Simulation summary

Within DFT (LDA), Pb3Sb2O8 [C2/m, #12] (+3% biaxial strain in the (001) plane) is found to have a reciprocal of the direction-averaged inverse hole effective mass of 1.408 m_0.

Within DFT-HSE06, PdCo2Pt5Ni2 [P2/m] is found to have a near-Fermi-level density of states (DOS, window half-width ≈ 0.2 eV) of 0.282 states/eV per atom, a spin polarization near the Fermi level of -6.00 % and a largest atomic spin magnetic moment of 2.469 μ_B.

ZrCd3 [Pm-3m, #221] was studied in DFT-r2SCAN, where its second-order elastic constant C44 equals 55.94 GPa, its Voigt-Reuss-Hill Poisson ratio ν_VRH equals 0.328, its polycrystalline P-wave velocity equals 3.942 km s⁻¹, its transverse elastic wave velocity in the polycrystal equals 1.996 km s⁻¹ and its elastic Debye temperature θ_D equals 240.8 K.

Within DFT-HSE06, Ag4Cd2SiGeSe4Te4 [C2] is found to have a density of 5.622 g/cm^3, an average nearest-neighbour interatomic distance of 2.529 Å, a cell parameter a of 8.898 Å, a lattice parameter b of 11.87 Å, a lattice parameter c of 8.859 Å and a lattice parameter β (conventional cell) of 90.88 degrees.

LuSc5Se4O4 [P-1] was studied in MACE-MPA-0 (machine-learned potential), where its wavenumber of the lowest-lying optical phonon at the Brillouin zone centre (negative if imaginary) equals 34.73 cm⁻¹.

Within DFT-HSE06, V2MoGe2 [P4/mbm] (+2% biaxial strain in the (110) plane) is found to have a volume per atom of 14.5 Å³ per atom.

TaCu3Al2 [P63/mmc, #194] was studied in DFT-PBEsol, where its wavenumber of the lowest-lying optical phonon at the Brillouin zone centre (negative if imaginary) equals 51.63 cm⁻¹.

MgTaRh2 [Fm-3m, #225] was studied in MACE-MPA-0 (machine-learned potential), where its compression modulus equals 171 GPa.

Within HISS+SOC, Ti3TaCd2C2 [P3m1] is found to have a volume per atom of 14.8 Å³ per atom.

CaTiIrAl [F-43m, #216] was studied in RPA@r2SCAN, where its ΔE_f equals -0.39 eV atom⁻¹.

C6Cl4Se6Ru2 [C2/m] (at 2 GPa) was studied in r2SCAN+rVV10, where its reciprocal of the direction-averaged inverse hole effective mass equals 1.272 m_0.

W3Ru4Ti [I4/mmm, #139] was studied in HISS, where its second-order elastic constant C33 equals 514.6 GPa, its second-order elastic constant C44 equals 125.4 GPa, its Voigt-Reuss-Hill Poisson ratio ν_VRH equals 0.305, its polycrystalline P-wave velocity equals 6.003 km s⁻¹, its transverse elastic wave velocity in the polycrystal equals 3.181 km s⁻¹ and its elastic Debye temperature θ_D equals 433.8 K.

In the lab, EuMg5 (P63/mmc) shows a volume of 28.07 Å³/atom (diffraction). EuMg5 [C2/m, #12] was studied in MACE-MPA-0 (machine-learned potential) (remark: doubtful: it relaxed to a cell whose proportions differ from the given one's by over 8%), where its volume per atom equals 26.1 Å³ per atom.

PtCuF4 [Immm] (+1.5% uniaxial strain along [100]) was studied in DFT-r2SCAN, where its net magnetization equals 0.11 μ_B/atom.

Within DFT-HSE06, RhBi2 [C2/m] is found to have a near-Fermi-level density of states (DOS, window half-width ≈ 0.2 eV) of 0.426 states/eV per atom.

Within TM, NbNi5 [F-43m, #216] (at 3 GPa) is found to have a near-Fermi-level density of states (DOS, window half-width ≈ 0.2 eV) of 0.728 states/eV per atom.

Within AM05, Y3CoAg2 [P4/mmm, #123] is found to have a net magnetization of 0.10 μ_B/atom.

Within DFT-PBEsol, TaPd2Cu [I4/mmm, #139] is found to have a near-Fermi-level density of states (DOS, window half-width ≈ 0.2 eV) of 0.504 states/eV per atom, a mean magnitude of the group velocity on the Fermi surface of 2.812 10⁵ m/s, an arithmetic mean of the Voigt and Reuss shear moduli of 81.03 GPa, an E_Hill of 217.1 GPa, a second-order elastic constant C11 of 274.9 GPa and a second-order elastic constant C12 of 217.2 GPa.

CaZn [Pm-3m, #221] was studied in DFT-HSE06, where its near-Fermi-level density of states (DOS, window half-width ≈ 0.2 eV) equals 0.611 states/eV per atom, its mean magnitude of the group velocity on the Fermi surface equals 7.434 10⁵ m/s, its arithmetic mean of the Voigt and Reuss shear moduli equals 23.44 GPa, its E_Hill equals 56.47 GPa, its second-order elastic constant C11 equals 52.84 GPa and its second-order elastic constant C12 equals 21.41 GPa.

LiLa2FeO6 [R-3, #148] (+1.5% uniaxial strain along [0001]) was studied in HISS (remark: not the ground state), where its calculated energy band gap equals 3.06 eV.

Within EAM (force field), Fe3Co3Pt2Ni2 [Pm, #6] (remark: doubtful: it relaxed to a cell whose proportions differ from the given one's by over 8%) is found to have a compression modulus of 209 GPa.

Ru5Au [P4/mmm, #123] was studied in DFT-r2SCAN, where its second-order elastic constant C33 equals 387.2 GPa, its second-order elastic constant C44 equals 146.3 GPa, its Voigt-Reuss-Hill Poisson ratio ν_VRH equals 0.286, its polycrystalline P-wave velocity equals 5.806 km s⁻¹, its transverse elastic wave velocity in the polycrystal equals 3.177 km s⁻¹ and its elastic Debye temperature θ_D equals 435.5 K.

When unstrained Cr3Pt (Pm-3n) is measured, the volume is 13.08 Å³/atom (diffraction). Within DFT-PBEsol, A15 Cr3Pt (+2.25% biaxial strain in the (111) plane) is found to have a volume per atom of 12.5 Å³ per atom.

Ir4Co5Ni [P-6m2] was studied in DFT (LDA) (remark: doubtful: it includes the strain energy of another functional's geometry), where its ΔE_f equals 0.11 eV atom⁻¹.